- tetragonal Ti₃TaIn₂ in P4/mmm, no. 123, substitutional vanadium impurity at the Ta site, 1 out of 4: DFT-HSE06 electronic density of states near the Fermi level (within about 0.4 eV) 0.490 states/eV per atom
- Ca3Pt2Rh2Ge4 in Immm, neutral Rh-on-Ge antisite (3-fold site), 33-atom cell, from the pure elements: DFT-HSE06 (remark: doubtful: it includes the strain energy of another functional's geometry) formation energy 0.8 eV
- hexagonal Ta₂IrAl₃ in P6₃/mmc, no. 194: DFT-PBEsol elastic stiffness c33 359.9 GPa, elastic stiffness c44 120.9 GPa, Voigt-Reuss-Hill Poisson ratio ν_VRH 0.260, longitudinal sound velocity vl (polycrystalline) 5.490 km s⁻¹, shear sound speed (polycrystalline) 3.128 km s⁻¹, θD from the mean sound velocity 418.7 K
- wolframite-type NiMoO₄ in P2/c, no. 13, substitutional Hf impurity at the Ni site (HfNi), 1 out of 4: r2SCANh (remark: not the ground state; doubtful) calculated maximum gap around the Fermi energy 1.519 eV, calculated energy separation between the highest filled and lowest empty states 0.000 eV, total magnetic moment per cell 4 μB, maximum site-projected spin moment 1.663 μB; vs experiment: undoped NiMoO4 (P2/c): band gap 1.7 eV (polycrystal, 295 K, optical reflectance edge)
- CrTiHfN3 in P3m1, neutral Ti vacancy, 24-atom cell: DFT-HSE06 (remark: not the ground state) electronic density of states near the Fermi level (within about 0.4 eV) 0.143 states/eV per atom, spin polarisation in the vicinity of the Fermi level -4.09 %, total magnetic moment per cell 10.99 μB, maximum site-projected spin moment 2.576 μB
- monoclinic AuI in C2/m, no. 12, 2D sheet, 1 layer thick: r2SCAN+D3(BJ) valence band maximum below the vacuum level 5.0 eV
- orthorhombic Hf₂ZrRu₃Co₃Al₃ in Imm2, no. 44: DFT (LDA) electronic density of states near the Fermi level (within about 0.4 eV) 0.288 states/eV per atom
- YTaNbGe2 in F222: DFT-r2SCAN mean atomic volume 19 A^3/atom
- GeO2 in Cc, (010) surface, 13.4 Å film: DFT-HSE06 (remark: doubtful: the cells may differ in a second way, such as a distortion that only some of them made, so their differences needn't come from the stated change) calculated Eg (direct) 4.218 eV; vs experiment: bulk GeO2 (rutile, P42/mnm): band gap 4.68 eV (10 K, optical absorption)
- Ta₂BSe₂, 2D sheet: DFT-r2SCAN electronic density of states near the Fermi level (within about 0.4 eV) 0.306 states/eV per atom
- orthorhombic Pd₂Au₁₂AlIn in Cmmm, no. 65: DFT-PBEsol formation enthalpy -0.2 eV/atom
- orthorhombic Be₃ZnTe₂S₂ in Cmm2, no. 35: DFT-PBEsol (remark: doubtful) one-third of the trace of the high-frequency dielectric tensor 6.949, orientationally averaged refractive index in the long-wavelength limit 2.636
- gamma-GaSe in R3m, no. 160, substitutional vanadium impurity at the Ga site (site 2 of 2), doped with 12.5% vanadium: r2SCAN+rVV10 cell length a 3.772 Å, unit-cell edge length c 24.04 Å, mean dopant–neighbour distance over the 4 closest atoms 2.463 Å, volumetric strain based on volume per atom 0.672 %
- monoclinic Sc₁₃WSi₁₄ in C2, no. 5: DFT-r2SCAN electronic density of states near the Fermi level (within about 0.4 eV) 0.480 states/eV per atom
- orthorhombic HfZrNi₂GaSb in Fdd2, no. 43: SevenNet-l3i5 (machine-learned potential) bulk modulus K 130 GPa
- rhombohedral Ba₂BiTaO₆ in R3̄, no. 148, substitutional Pd impurity at the Bi site (PdBi), 1 out of 4: DFT-PBEsol (remark: doubtful) ΔE_sub 2.5 eV